According to PBEsol+DMFT, NiAs-type vanadium(II) sulfide in P6₃/mmc has a calculated band gap of 0.00 eV.
At the HSE06 level, YAl5B2N8 in P3m1 shows a calculated band gap of 2.81 eV.
At the HSE06 level, Ba₂PbTe₃ in P3̄m1 (biaxially strained by +1% in the (0001) plane) shows a calculated band gap of 2.22 eV.
According to optB86b-vdW, MoFeIr₂ in P4/mmm (uniaxial strain ∥ [001]: -1.2%) has a calculated band gap of 0.00 eV.
At the PBEsol level, ordered PbGe₀.₂₅Si₁.₇₅ in P3m1 (cell parameters taken from Sn₄GeSi₇) shows a calculated band gap of 0.00 eV.
According to PBEsol, RhNiPd4 in Amm2 has a calculated band gap of 0.00 eV.
According to HSE06, Au₂Ag₆P in Immm has a calculated band gap of 0.00 eV.
At the HSE06 level, Cs₂NiF₄ in I4/mmm shows a calculated band gap of 6.04 eV.
At the PBEsol+DMFT level, CuAgIrBr₆ in R3 (biaxially strained by -2.4% in the (0001) plane) shows a calculated band gap of 0.00 eV.
At the HSE06 level, Pd₃PtNi₆ in Cm (ordered, space group Cm, 41% unlike pairs) shows a calculated band gap of 0.00 eV.
According to HSE06+D3, germanium disulphide (GeS₂) in P4₂/nmc (at 4 GPa) has a calculated band gap of 2.53 eV. Measurements on GeS2 (phase not stated) at ambient pressure find a band gap of 3.4 eV.
At the PBEsol level, ordered GaP₀.₄As₀.₂Sb₀.₄ in I4̄m2 (biaxially strained by -3% in the (001) plane) shows a calculated band gap of 0.29 eV.
At the GAM level, Fe14AlSi in Cmmm shows a calculated band gap of 0.00 eV.
At the LDA level, Zr₂IrNi₃Si₄ in P4̄m2 shows a calculated band gap of 0.00 eV.
According to LDA, Pb₃SiO₅ in I4/mcm has a calculated band gap of 1.76 eV.
According to N12-SX, AgNCO in Cmcm (at 4 GPa) has a calculated band gap of 2.57 eV. Experimentally, AgNCO (Cmcm) at ambient pressure has an optical gap of 4.0 eV (optical).
According to HSE06, Hf₈Mo in I4/mmm (cell parameters taken from Ta₈Mo) has a calculated band gap of 0.00 eV.
According to HISS, FePdCu₂ in I4̄m2 (up-up-down magnetic order) has a calculated band gap of 0.00 eV.
According to LDA, Cd₂ZnS₂Se in P3m1 has a calculated band gap of 0.69 eV.
At the r2SCAN level, ordered Cs₀.₅Rb₁.₅CuSn in Pm (biaxially strained by +1% in the (010) plane) shows a calculated band gap of 0.00 eV.
According to OFR2, RuPt₃ in Pm3̄m has a calculated band gap of 0.00 eV.
At the HSE06 level, Sr₂TiPbO₆ in R3̄ shows a calculated band gap of 3.26 eV.
At the evGW@r2SCAN level, CuHg₂AlTe₄ in Pmn2₁ (uniaxial strain ∥ [100]: -3%) shows a calculated band gap of 0.52 eV.
According to HSE06, Pb₄GeS₄Se in R3m has a calculated band gap of 0.84 eV.
At the HISS level, TaIrCo₄ in F4̄3m (biaxially strained by +1.5% in the (001) plane) shows a calculated band gap of 0.00 eV.
At the r2SCAN+D3(BJ) level, RhTeCl in C2/m (shear strain of +3.6% between the [001] and [010] directions) (remark: doubtful: the k-points may have missed a band edge, or a crossing of bands) shows a calculated band gap of 0.86 eV. As measured, unstrained RhTeCl (C2/m) has a band gap of 0.7 eV (295 K, transmission EELS excitation onset).
According to PBEsol, Sr₂HfFeO₆ in Fm3̄m has a calculated band gap of 0.00 eV.
At the AM05 level, La₆Co₂Pd in P3̄1c shows a calculated band gap of 0.00 eV.
According to PBEsol, BiAlH₆ in Fm3̄m has a calculated band gap of 0.00 eV.
According to PBEsol, TiZrBi in P4/nmm has a calculated band gap of 0.00 eV.
At the HSE06 level, Mg5Y in P4/mmm shows a calculated band gap of 0.00 eV.
According to PBEsol, Mn₄Co₂PdNi in Amm2 has a calculated band gap of 0.00 eV.